3R-molybdenum ditelluride, nanosheet, 1 layer by rVV10 → E_vac − E_CBM 4.0 eV [experiment: MoTe2 (P63/mmc): electron affinity 4.14 eV (film, 5.6 nm, UPS valence edge combined with the Tauc gap)]
CuI [P3m1], sheet, 1 layer by PBE+D3(BJ) → E_vac − E_CBM 2.7 eV [experiment: CuI (F-43m): electron affinity 3 eV]
Zn3S2Se [P3m1], (11-20) surface, 3.9 Å film by PBE0@PBE → E_vac − E_CBM 2.6 eV
3C-silicon carbide, (110) slab, 10.8 Å film, hydrogen-capped by GGA-PBE → E_vac − E_CBM 3.3 eV
disodium sulfide, slab model of the (111) surface, about 11 Å thick, with Li for the outermost Na by BLYP → E_vac − E_CBM 1.8 eV
rutile GeO2 [P42/mnm], (110) surface, 6.3 Å film by PBEsol+D3(BJ) → E_vac − E_CBM 6.2 eV
K1 Na1 Se1 [#216], (110) slab, 12.9 Å film by HSE06@PBE → E_vac − E_CBM 2.0 eV
B1 Ga1 Sb2 [#160], (112̄0) slab, 8.0 Å film by GGA-PBEsol → E_vac − E_CBM 4.4 eV
ordered Sn₀.₂₅Si₀.₂₅Ge₀.₅ [#186], (101̄0) slab, 10.7 Å film, hydrogen-capped by GGA-PBEsol → E_vac − E_CBM 4.0 eV
cotunnite-type calcium hydride, (100) slab, 11.8 Å film by HSE06@PBE → E_vac − E_CBM 1.7 eV
Ba1 Hf1 Te3 [#62], (100) slab, 4.0 Å film by PBE0@PBE → E_vac − E_CBM 3.5 eV
ordered In₀.₅Ga₀.₅As [#31], (100) slab, 8.3 Å film by LAK → E_vac − E_CBM 3.7 eV
molysite (FeCl3) [R-3], sheet, 2 layers by rVV10 (remark: not the ground state) → E_vac − E_CBM 6.9 eV
sodium bismuth sulfide [#166], (112̄0) slab, 16.3 Å film by r²SCAN → E_vac − E_CBM 3.1 eV
ordered InTe₀.₂₅Se₀.₂₅S₀.₅ [#8], nanosheet, 2 layers by PBE+D3(BJ) (remark: doubtful) → E_vac − E_CBM 4.3 eV
SiO2, (001) film, about 9 Å thick by PBE+D4 → E_vac − E_CBM 4.6 eV